Computed values

DFT-r2SCAN run on CdB4Si in Pmmm finished: heat of formation = 0.61 eV atom⁻¹
DFT-PBE run on Bi2Hg3 in P-3m1 finished: heat of formation = 0.12 eV atom⁻¹
DFT-PBEsol run on MgCdZn2O4 in Pm finished: heat of formation = -1.63 eV atom⁻¹
PBE+D3 run on AlB5N5P in Amm2 (remark: doubtful: it includes the strain energy of another functional's geometry) finished: heat of formation = -0.75 eV atom⁻¹
PET-MAD-S 1.6 (machine-learned potential) run on BaSrF2I2 in R-3m finished: heat of formation = -2.94 eV atom⁻¹
DFT-PBE run on Ni12Sc2P7 in P-6 finished: heat of formation = -0.76 eV atom⁻¹
PET-OMat-S (machine-learned potential) run on MgAl4 in R-3m finished: heat of formation = 0.03 eV atom⁻¹
DFT-r2SCAN run on In2O3 in C2/m finished: heat of formation = -1.75 eV atom⁻¹ [measured: In2O3 (Ia-3): formation enthalpy -925.8 kJ/mol (298 K, Kubaschewski thermochemical tables)]
DFT-PBEsol run on TiYO3 in Pm-3m finished: heat of formation = -3.11 eV atom⁻¹
SevenNet-0 (machine-learned potential) run on MgSn3Zn2O6 in P3m1 finished: heat of formation = -1.39 eV atom⁻¹
DFT-PBEsol run on ordered In0.5Ga0.25Al0.25As in R3m finished: heat of formation = -0.26 eV atom⁻¹
DFT-r2SCAN run on Al2CoNi in R3m (remark: doubtful: it includes the strain energy of another functional's geometry) finished: heat of formation = -0.08 eV atom⁻¹